DFT results

formula & space group & case & experiment & theory & remark & result \\
\hline
orthorhombic ordered Hf$_{0.5}$Zr$_{0.5}$B$_{2}$ & #71 & on the lattice of HfTaB4 & - & DFT-HSE06 & - & electronic DOS in a window of about ±0.2 eV centered on the Fermi energy 0.086 states/eV per atom \\
beta-Al$_{2}$TiO$_{5}$ & - & +1% uniaxial strain along [001] & - & DFT-r2SCAN & - & computed smallest direct gap 3.741 eV \\
tetragonal NbPt$_{2}$Ni & #119 & - & - & N12 & - & enthalpy of formation -0.56 eV per atom \\
hexagonal BBr$_{3}$ & #176 & at 1 GPa & - & DD-PBE0 & - & computed band gap 6.33 eV \\
HgGaAlTe4 & I-4 & - & - & rMS-RPBEl & - & volume per atom 33.7 Å3/atom \\
D022 VNi3 & I4/mmm & - & - & DFT-PBEsol & - & lowest zone-center optical phonon frequency (negative if imaginary) 214.2 cm^-1 \\
trigonal CdHg$_{4}$Zn$_{3}$S$_{8}$ & #156 & - & - & OFR2 & - & volume per atom 23.1 Å3/atom \\
trigonal Te & #152 & -1% uniaxial strain along [0001] & unstrained Te (P3121): volume 34.00 Å³/atom (diffraction) & PET-OMat-S (machine-learned potential) & - & volume per atom 35.2 Å3/atom \\
Mo2RhNi & Pmmm & - & - & BEEF-vdW & - & enthalpy of formation -0.07 eV per atom \\
rhombohedral SnSe & #166 & on the lattice of GeSe & - & BEEF-vdW & doubtful: it relaxed to a cell whose proportions differ from the given one's by over 8%; without LO-TO splitting & highest optical phonon frequency at Γ 220 cm^-1 \\
rhombohedral ordered Mg$_{0.25}$Zn$_{0.75}$Te & #160 & - & - & AM05 & - & lowest zone-center optical phonon frequency (negative if imaginary) 27.30 cm^-1 \\
emplectite (CuBiS$_{2}$) & - & -0.8% uniaxial strain along [001] & unstrained CuBiS2 (Pnma): volume 21.81 Å³/atom (diffraction) & DFT-PBEsol & - & volume per atom 21.1 Å3/atom \\
rock salt InAs & #225 & -4.5% uniaxial strain along [110], other dimensions held & - & r2SCAN+D3(BJ) & - & electronic DOS in a window of about ±0.2 eV centered on the Fermi energy 0.489 states/eV per atom; Fermi-surface average of v$_{F}$ 8.112 10⁵ m/s; stress along the uniaxial loading direction (positive for tension) -6.907 GPa \\
TaNiSi & F-43m & -2% biaxial strain in the (001) plane & - & r2SCAN+rVV10 & - & electronic DOS in a window of about ±0.2 eV centered on the Fermi energy 0.670 states/eV per atom; Fermi-surface average of v$_{F}$ 4.084 10⁵ m/s; Drude ħω_p (rms average over x, y and z) 4.813 eV; basal-plane Drude plasma energy ħω_p 4.937 eV; intraband plasma frequency ω$_{p}$ (E ∥ c) 4.556 eV; orientationally averaged ρλ figure of merit 9.397 10⁻¹⁶ Ω m² \\
CdGaF6 & R-3 & - & - & DFT-PBEsol & - & enthalpy of formation -2.03 eV per atom \\
tetragonal SrAg$_{2}$PbS$_{4}$ & #121 & +1.5% uniaxial strain along [100] & - & HISS & doubtful: the cells may differ in a second way, such as a distortion that only some of them made, so their differences needn't come from the stated change & volume per atom 23.7 Å3/atom \\
rhombohedral ZnCN$_{2}$ & #166 & - & - & LAK & - & computed smallest direct gap 3.772 eV \\
TeSe3O12 & P2 & - & - & DFT-PBEsol & doubtful & average high-frequency dielectric constant 5.052; long-wavelength refractive index n$_{∞}$ averaged over polarisation directions 2.248 \\
tetragonal LuTi$_{2}$Mn$_{3}$ & #123 & - & - & r2SCAN+SOC & doubtful & electronic DOS in a window of about ±0.2 eV centered on the Fermi energy 0.889 states/eV per atom; highest spin moment of any atom 2.603 μ_B; maximum absolute m$_{orb}$ over all atomic sites 0.008 μ_B \\
c-BN & - & - & volume 5.91 Å³/atom (diffraction) & AFQMC & - & volume per atom 5.9 Å3/atom \\
SnGe2C & R3m & +2% biaxial strain in the (0001) plane, other dimensions held & - & DFT-r2SCAN & - & electronic DOS in a window of about ±0.2 eV centered on the Fermi energy 0.049 states/eV per atom; elastic strain energy 10.82 meV per atom; mean in-plane normal stress in the tension-positive convention 4.247 GPa \\
CdTlAsSe & R3m & - & - & PET-OMat-S+D3(BJ) (machine-learned potential) & - & elastic stiffness constant C$_{44}$ 13.67 GPa; ν$_{VRH}$ 0.339; polycrystalline longitudinal sound velocity 3.182 km/s; transverse wave speed c$_{T}$ in a polycrystalline solid 1.569 km/s; Debye temperature derived from elastic moduli 168.9 K \\
rhombohedral ZrTi$_{2}$NbN$_{4}$ & #160 & - & - & DFT-PBEsol & - & volume per atom 10.2 Å3/atom \\
orthorhombic Li$_{2}$AgAuHfS$_{4}$ & #23 & - & - & DFT (LDA) & - & reciprocal of the direction-averaged inverse hole effective mass 0.702 m_0 \\
rhombohedral ordered Sn$_{0.3}$Ge$_{0.6}$Si$_{0.1}$ & #160 & - & - & DFT-HSE06 & - & enthalpy of formation 0.07 eV per atom \\
rhombohedral Al$_{7}$P$_{3}$As$_{3}$Sb & #160 & - & - & DFT-r2SCAN & without LO-TO splitting & highest optical phonon frequency at Γ 464 cm^-1 \\
cubic Li$_{8}$PoTe$_{3}$ & #221 & - & - & DFT-r2SCAN & - & volume per atom 23.5 Å3/atom \\
monoclinic YScIn$_{2}$N$_{4}$ & #10 & +2.4% biaxial strain in the (001) plane & - & PET-OMat-S+D3(BJ) (machine-learned potential) & - & elastic strain energy 16.28 meV per atom; mean in-plane normal stress in the tension-positive convention 8.242 GPa \\
orthorhombic Au$_{2}$HgSiS$_{2}$Se$_{2}$ & #42 & - & - & DFT-HSE06 & - & electron effective mass m* 0.09 m_0 \\
tetragonal MgHgSiGeP$_{4}$ & #82 & - & - & PET-MAD-S 1.6+D3(BJ) (machine-learned potential) & - & Voigt–Reuss–Hill shear modulus 36.40 GPa; VRH Young's modulus 94.03 GPa; elastic stiffness constant C$_{11}$ 111.5 GPa; elastic stiffness constant C$_{12}$ 60.37 GPa; elastic stiffness constant C$_{13}$ 59.32 GPa; elastic stiffness constant C$_{33}$ 97.33 GPa \\
AlB2-type MgB2 & P6/mmm & - & volume 9.68 Å³/atom (diffraction) & DFT-PBEsol & - & volume per atom 9.5 Å3/atom \\
NaLuRuH6 & F-43m & - & - & mBEEF & - & electron effective mass m* 0.71 m_0 \\